Calculated properties

| crystal | symmetry | system | method | remark | result | measured |
|---|---|---|---|---|---|---|
| tetragonal ordered CdSe₀.₅Te₀.₅ | No. 115 | - | PBE+SOC | without LO-TO splitting | highest phonon wavenumber at q = 0 (without LO–TO splitting) 167 1/cm | - |
| stishovite (silicon(IV) oxide) | - | - | PBEsol | - | a-axis lattice constant 4.194 Å; cell parameter along the c axis 2.683 Å; ρ 4.228 g cm⁻³; mean nearest-neighbour (NN) spacing 1.768 Å; min. O–1NN distance 1.768 Å; maximum distance from O to its first-shell neighbors 1.814 Å | a = 4.179, c = 2.665 Å (powder), density 4.3 g/cm³ (stishovite) |
| trigonal ordered ZnSe₀.₅Te₀.₅ | No. 156 | - | PET-OMat-S (machine-learned potential) | - | volume 27 Å^3/atom | - |
| rhombohedral Al₂GaInP₄ | No. 160 | - | GFN1-xTB (tight binding) | - | volume 23 Å^3/atom | - |
| monoclinic GeNiPdSi | No. 6 | +4.5% biaxial strain in (001), no Poisson relaxation | PBEsol | - | density of states N(E) averaged over approximately EF ± 0.2 eV 0.276 states/eV per atom; strain energy per atom 55.13 meV per atom; mean in-plane stress (negative in compression) 12.85 GPa | - |
| rock salt iron mononitride | - | in the unit cell of VN | PW91 | - | density of states N(E) averaged over approximately EF ± 0.2 eV 1.227 states/eV per atom; mean carrier speed at the Fermi energy 3.110 10⁵ m/s; near-EF spin polarization -51.00 %; highest spin magnetic moment among all atomic sites 2.310 Bohr magnetons | - |
| Zn2InAl3O8 | R-3m | +1.2% shear strain between [1-100] and [0001] | PBEsol | doubtful | hole effective mass (harmonic mean over directions) 1.742 mₑ | - |
| trigonal Al₂Nb₃Ru₆Ti | No. 164 | - | PBEsol | - | volume 14 Å^3/atom | - |